Relaxed structures from a DFT study of Gd on Ba's site in BaTiO3 (P4mm)

They can include metastable forms and reference structures, such as a clean host or a free molecule. Learned potentials proposed many of the starting structures, and made any amorphous part.

A periodic cell (Ba11GdO36Ti12, charge +1), relaxed in r2SCAN with forces of up to 0.33 eV/Å left:
60
Lattice="-3.972 -7.944 -4.1134 3.972 -7.944 4.1134 -7.944 3.972 4.1134" pbc="T T T"
Ti -5.9 -6.01 -2.166
O -1.971 -11.93 -2.02
O -3.96 -9.926 -1.964
O -5.944 -7.933 -1.961
O -1.987 -7.941 -1.972
O -3.961 -5.959 -1.977
O -7.956 -5.947 -2.021
O -1.967 -3.955 -2.025
Ba -3.985 -7.944 -0.003
Ba -7.941 -3.984 -0.041
Ba -3.963 -3.97 -0.026
O -1.881 -14.007 0.112
O -5.972 -9.947 0.135
O -1.987 -9.927 0.129
O -5.954 -5.958 0.114
O -1.981 -5.963 0.116
O -10.038 -5.863 0.111
O -5.957 -1.984 0.101
O -1.858 -1.861 0.106
Ti -9.986 -5.909 1.946
Ti -5.99 -5.943 1.944
Ti -9.967 -2.038 1.946
Ti -5.978 -1.993 1.937
Ti -1.962 -1.961 1.943
Ti -1.994 -9.954 1.962
Ti -5.946 -9.905 1.964
Ti -2.017 -5.975 1.95
O -1.969 -11.919 2.093
O -3.99 -9.954 2.124
O 0.026 -9.909 2.115
O -5.986 -7.969 2.133
O -1.988 -7.942 2.12
O -3.969 -5.959 2.103
O 0.028 -5.977 2.115
O -7.952 -5.95 2.082
O -5.953 -3.969 2.1
O -1.964 -3.954 2.076
O -7.945 -1.993 2.075
O -3.951 -1.969 2.064
O -5.982 0.02 2.119
O -6.067 -11.922 2.212
O -7.944 -10.037 2.201
O 2.097 -7.943 2.182
Ba -3.957 -3.957 4.027
Ba -3.976 -7.95 4.082
Ba -7.967 -7.944 4.082
Ba 0.008 -7.945 4.087
Ba -7.957 -3.969 4.09
Ba 0.005 -3.98 4.092
Ba -7.97 0 4.074
Ba -3.969 0.008 4.078
O -6.058 -10.026 4.227
O -5.949 -5.937 4.22
O -2.001 -5.936 4.23
O -5.941 -1.995 4.222
Ti -5.983 -5.992 6.058
Ti -1.954 -5.982 6.064
Ti -5.993 -1.958 6.061
O -3.973 -5.858 6.292
Gd -4 -3.991 7.729

A periodic cell (Ba25GdO78Ti26, charge +1), relaxed in r2SCAN with forces of up to 0.11 eV/Å left:
130
Lattice="11.9159 3.972 0 0 11.9159 -4.1134 3.972 0 12.3402" pbc="T T T"
Ti 5.949 9.927 -2.152
Ti 9.928 9.946 -2.154
Ti 1.936 9.97 -2.16
Ti 9.96 13.941 -2.16
O 1.98 7.947 -2.032
O 5.966 7.934 -1.999
O 3.97 9.933 -2.034
O 7.961 9.921 -2.002
O 11.921 9.924 -2
O 1.978 11.914 -1.964
O 5.971 11.913 -2.004
O 9.945 11.925 -2.036
O 7.97 13.909 -2.039
O 11.922 13.911 -1.962
Ba 3.962 3.963 -0.014
Ba 7.949 3.971 -0.015
Ba 7.952 7.934 -0.021
Ba 11.915 7.934 -0.02
Ba 3.963 7.951 -0.036
Ba 3.973 11.914 -0.034
Ba 7.954 11.923 -0.04
Ba 11.913 11.917 -0.022
O 1.874 1.869 0.113
O 5.961 1.983 0.109
O 10.05 5.835 0.11
O 1.987 5.964 0.108
O 5.95 5.954 0.111
O 1.985 9.928 0.122
O 5.964 9.923 0.109
O 9.931 9.937 0.108
O 9.931 13.902 0.125
Ti 5.951 1.981 1.949
Ti 1.984 5.948 1.948
Ti 9.968 5.911 1.949
Ti 5.957 9.926 1.947
Ti 9.929 9.919 1.948
Ti 1.942 1.944 1.952
Ti 5.961 5.956 1.95
Ti 1.984 9.925 1.956
Ti 9.926 13.897 1.96
O 3.966 1.974 2.077
O 1.98 3.962 2.078
O 5.957 3.969 2.106
O 7.957 5.949 2.077
O 11.918 5.948 2.15
O 3.972 5.957 2.107
O 1.988 7.947 2.114
O 5.962 7.944 2.108
O 9.938 7.933 2.079
O 3.979 9.928 2.104
O 7.946 9.926 2.107
O 11.917 9.931 2.108
O 5.964 11.918 2.1
O 9.928 11.916 2.118
O 11.918 13.904 2.121
O 9.944 3.973 2.154
Ba 3.966 3.959 4.067
Ba 7.944 3.971 4.083
Ba 11.913 3.972 4.108
Ba 3.974 7.937 4.081
Ba 7.953 7.934 4.075
Ba 11.914 7.941 4.083
Ba 3.973 11.91 4.051
Ba 7.947 11.909 4.082
Ba 11.918 11.912 4.084
O 1.985 1.989 4.236
O 5.963 1.987 4.221
O 5.961 5.962 4.237
O 9.928 5.961 4.244
O 5.946 9.941 4.249
O 9.927 9.927 4.243
O 13.905 9.928 4.238
O 9.93 13.899 4.252
O 13.919 13.914 4.254
Ti 5.956 1.979 6.058
Ti 5.955 5.938 6.075
Ti 9.926 5.957 6.079
Ti 13.899 5.952 6.068
Ti 5.982 9.901 6.08
Ti 9.946 9.929 6.082
Ti 13.906 9.906 6.074
Ti 9.928 13.895 6.086
Ti 13.884 13.875 6.084
O 3.978 1.99 6.219
O 7.942 1.988 6.229
O 5.958 3.976 6.225
O 9.93 3.978 6.239
O 13.903 3.976 6.226
O 3.974 5.956 6.229
O 7.939 5.968 6.236
O 11.919 5.964 6.236
O 5.938 7.966 6.247
O 9.926 7.957 6.24
O 13.905 7.952 6.231
O 11.921 9.939 6.228
O 7.922 9.954 6.245
O 9.94 11.921 6.236
O 13.925 11.939 6.247
O 11.94 13.922 6.245
O 3.973 10.034 6.317
O 5.854 11.909 6.322
Gd 3.971 11.908 7.752
Ba 3.974 3.968 8.205
Ba 7.939 3.968 8.204
Ba 11.915 3.97 8.206
Ba 3.973 7.948 8.208
Ba 11.918 7.94 8.211
Ba 7.936 7.95 8.213
Ba 7.939 11.911 8.215
Ba 11.923 11.918 8.216
O 9.943 9.93 8.346
O 13.907 9.918 8.348
O 5.84 10.042 8.341
O 14.029 14.023 8.341
O 5.944 1.965 8.366
O 5.956 5.947 8.352
O 13.923 5.94 8.366
O 9.93 5.957 8.36
Ti 5.976 2.002 10.197
Ti 5.942 5.979 10.19
Ti 9.908 5.951 10.199
Ti 13.882 5.974 10.199
O 9.922 3.963 10.348
O 7.944 5.949 10.34
O 3.98 1.872 10.433
O 7.929 1.958 10.357
O 5.939 3.94 10.357
O 14.013 3.968 10.434
O 11.945 5.929 10.356
O 13.928 7.915 10.357

A periodic cell (Ba11GdO36Ti12, charge +1), relaxed in HSE06 with forces of up to 0.14 eV/Å left:
60
Lattice="-3.972 -7.944 -4.1134 3.972 -7.944 4.1134 -7.944 3.972 4.1134" pbc="T T T"
Ti -5.901 -6.011 -2.18
O -1.974 -11.93 -2.014
O -3.955 -9.924 -1.953
O -1.985 -7.943 -1.963
O -7.957 -5.951 -2.02
O -3.962 -5.957 -1.961
O -1.973 -3.955 -2.019
O -5.943 -7.928 -1.949
Ba -7.947 -3.984 -0.058
Ba -3.976 -7.946 -0.019
Ba -3.969 -3.968 -0.036
O -1.885 -14.001 0.142
O -5.956 -5.96 0.148
O -1.98 -5.964 0.143
O -10.031 -5.869 0.136
O -5.959 -1.983 0.13
O -1.864 -1.869 0.131
O -5.972 -9.944 0.162
O -1.984 -9.927 0.156
Ti -1.995 -9.953 1.942
Ti -5.948 -9.903 1.947
Ti -2.022 -5.974 1.931
Ti -9.992 -5.909 1.927
Ti -5.997 -5.94 1.933
Ti -9.973 -2.045 1.926
Ti -5.984 -1.997 1.919
Ti -1.966 -1.961 1.923
O -1.966 -11.913 2.094
O -3.986 -9.951 2.125
O 0.029 -9.912 2.12
O -5.976 -7.968 2.129
O -1.988 -7.938 2.121
O -3.961 -5.96 2.106
O 0.036 -5.977 2.12
O -7.943 -5.948 2.083
O -5.951 -3.968 2.1
O -1.964 -3.949 2.079
O -7.941 -1.997 2.078
O -3.947 -1.965 2.069
O -5.977 0.021 2.116
O -6.048 -11.921 2.207
O -7.939 -10.023 2.2
O 2.082 -7.942 2.187
Ba -3.969 -3.961 4.015
Ba -7.962 -7.945 4.055
Ba -3.98 -7.948 4.069
Ba 0.005 -7.947 4.065
Ba -7.953 -3.972 4.068
Ba 0.004 -3.979 4.067
Ba -7.966 -0.005 4.056
Ba -3.983 0.007 4.063
O -6.05 -10.02 4.253
O -5.95 -5.942 4.251
O -2 -5.936 4.256
O -5.941 -1.997 4.251
Ti -5.989 -5.997 6.041
Ti -1.955 -5.986 6.044
Ti -5.999 -1.953 6.044
O -3.97 -5.873 6.298
Gd -3.993 -3.987 7.714

A periodic cell (Ba11GdO36Ti12, net moment 1 μB), relaxed in HSE06 with forces of up to 0.17 eV/Å left:
60
Lattice="-3.972 -7.944 -4.1134 3.972 -7.944 4.1134 -7.944 3.972 4.1134" pbc="T T T"
Ti -5.907 -5.993 -2.145
O -1.959 -11.932 -2.005
O -3.942 -9.954 -1.954
O -1.963 -7.967 -1.976
O -3.872 -5.96 -1.951
O -5.947 -8.034 -1.942
Ba -7.969 -3.962 -0.056
Ba -3.964 -7.946 -0.014
Ba -3.951 -3.949 -0.034
O -1.842 -14.04 0.101
O -5.968 -9.962 0.135
O -1.973 -9.917 0.132
O -5.959 -5.958 0.096
O -1.962 -5.964 0.128
O -10.037 -5.878 0.135
O -5.96 -1.976 0.113
O -1.877 -1.879 0.126
Ti -1.967 -9.963 1.939
Ti -5.94 -9.911 1.934
Ti -2.035 -5.952 1.935
Ti -10.022 -5.902 1.932
Ti -6.021 -5.937 1.913
Ti -9.995 -2.048 1.929
Ti -5.978 -1.991 1.913
Ti -1.964 -1.913 1.935
O -1.964 -11.829 2.098
O -4.005 -9.939 2.11
O 0.036 -9.889 2.113
O -5.979 -7.967 2.1
O -1.984 -7.919 2.124
O -7.91 -5.964 2.068
O -3.963 -5.966 2.077
O 0.049 -5.973 2.13
O -5.956 -3.985 2.077
O -1.968 -3.999 2.089
O -7.919 -2.003 2.083
O -3.989 -1.989 2.071
O -9.897 0.039 2.085
O -6.001 0.018 2.113
O -4.067 2.001 2.104
O -6.076 -11.907 2.204
O -7.93 -10.014 2.173
O 2.089 -7.937 2.165
Ba -3.973 -3.963 4.005
Ba -7.955 -7.957 4.058
Ba -3.978 -7.952 4.057
Ba 0.011 -7.939 4.061
Ba -7.945 -3.964 4.076
Ba 0.006 -3.99 4.076
Ba -7.974 -0.004 4.055
Ba -4.003 -0.01 4.063
O -6.047 -10.018 4.234
O -5.943 -5.943 4.227
O -2.017 -5.938 4.245
O -5.944 -1.994 4.251
Ti -5.971 -6.002 6.031
Ti -1.952 -5.986 6.048
Ti -6.005 -1.947 6.064
O -3.999 -5.848 6.305
Gd -4.023 -3.949 7.698

A periodic cell (Ba11GdO36Ti12, charge +1), relaxed in DD-RSH-CAM with forces of up to 0.14 eV/Å left:
60
Lattice="-3.972 -7.944 -4.1134 3.972 -7.944 4.1134 -7.944 3.972 4.1134" pbc="T T T"
Ti -5.903 -6.011 -2.182
O -1.976 -11.931 -2.016
O -3.954 -9.923 -1.956
O -5.943 -7.927 -1.952
O -1.987 -7.943 -1.968
O -7.958 -5.954 -2.021
O -3.962 -5.959 -1.964
O -1.975 -3.954 -2.022
Ba -7.945 -3.985 -0.062
Ba -3.977 -7.946 -0.021
Ba -3.971 -3.97 -0.039
O -10.029 -5.872 0.144
O -5.96 -1.984 0.138
O -1.867 -1.872 0.139
O -1.886 -13.998 0.151
O -5.971 -9.944 0.174
O -1.985 -9.927 0.166
O -5.955 -5.96 0.157
O -1.981 -5.966 0.152
Ti -1.997 -9.952 1.94
Ti -5.947 -9.903 1.947
Ti -2.022 -5.973 1.929
Ti -9.993 -5.908 1.924
Ti -5.996 -5.941 1.931
Ti -9.976 -2.045 1.923
Ti -5.985 -1.998 1.915
Ti -1.965 -1.959 1.92
O -1.965 -11.912 2.092
O -3.985 -9.949 2.125
O 0.03 -9.913 2.118
O -5.974 -7.969 2.128
O -1.988 -7.937 2.12
O -3.958 -5.958 2.106
O 0.038 -5.975 2.118
O -7.94 -5.947 2.081
O -5.951 -3.968 2.098
O -1.964 -3.947 2.078
O -7.939 -1.998 2.076
O -3.945 -1.965 2.068
O -5.975 0.021 2.113
O -6.045 -11.922 2.206
O -7.937 -10.019 2.199
O 2.079 -7.942 2.187
Ba -3.968 -3.96 4.011
Ba -7.964 -7.942 4.052
Ba -3.979 -7.947 4.065
Ba 0.003 -7.947 4.061
Ba -7.955 -3.972 4.063
Ba 0.003 -3.977 4.063
Ba -7.967 -0.008 4.051
Ba -3.982 0.006 4.059
O -6.048 -10.019 4.261
O -5.95 -5.942 4.261
O -2 -5.936 4.266
O -5.942 -1.997 4.262
Ti -5.992 -5.998 6.039
Ti -1.956 -5.987 6.042
Ti -6 -1.952 6.042
O -3.97 -5.877 6.298
Gd -3.993 -3.987 7.715

A periodic cell (Ba11GdO36Ti12, net moment 1 μB), relaxed in DD-RSH-CAM with forces of up to 0.14 eV/Å left:
60
Lattice="-3.972 -7.944 -4.1134 3.972 -7.944 4.1134 -7.944 3.972 4.1134" pbc="T T T"
Ti -5.912 -5.992 -2.147
O -1.965 -11.93 -2.004
O -3.942 -9.955 -1.96
O -1.963 -7.962 -1.983
O -3.856 -5.959 -1.959
O -5.948 -8.051 -1.948
Ba -7.963 -3.968 -0.063
Ba -3.971 -7.947 -0.03
Ba -3.953 -3.955 -0.046
O -1.841 -14.041 0.085
O -1.978 -9.907 0.142
O -5.96 -5.959 0.105
O -1.961 -5.967 0.143
O -10.031 -5.886 0.142
O -5.961 -1.973 0.124
O -1.883 -1.894 0.123
O -5.966 -9.965 0.158
Ti -1.977 -9.957 1.938
Ti -5.943 -9.907 1.942
Ti -2.031 -5.963 1.936
Ti -10.007 -5.909 1.927
Ti -6.012 -5.941 1.91
Ti -9.986 -2.048 1.92
Ti -5.982 -1.995 1.911
Ti -1.965 -1.931 1.924
O -1.963 -11.817 2.094
O -4.001 -9.933 2.113
O 0.041 -9.887 2.108
O -5.979 -7.961 2.101
O -1.987 -7.916 2.125
O -7.918 -5.958 2.066
O -3.97 -5.961 2.076
O 0.047 -5.971 2.131
O -5.958 -3.981 2.073
O -1.971 -3.989 2.086
O -7.92 -2.005 2.079
O -3.985 -1.995 2.066
O -9.896 0.04 2.08
O -5.998 0.017 2.109
O -4.076 1.999 2.103
O -6.074 -11.907 2.208
O -7.927 -10.008 2.176
O 2.088 -7.941 2.165
Ba -3.976 -3.958 4.007
Ba -7.959 -7.95 4.058
Ba -3.979 -7.947 4.06
Ba 0.01 -7.939 4.063
Ba -7.942 -3.964 4.072
Ba 0.002 -3.987 4.073
Ba -7.968 -0.011 4.054
Ba -3.999 -0.016 4.057
O -6.033 -10.01 4.233
O -5.943 -5.942 4.236
O -2.024 -5.936 4.254
O -5.944 -1.994 4.269
Ti -5.974 -5.999 6.032
Ti -1.96 -5.984 6.049
Ti -6.003 -1.947 6.077
O -3.994 -5.855 6.306
Gd -4.029 -3.945 7.705
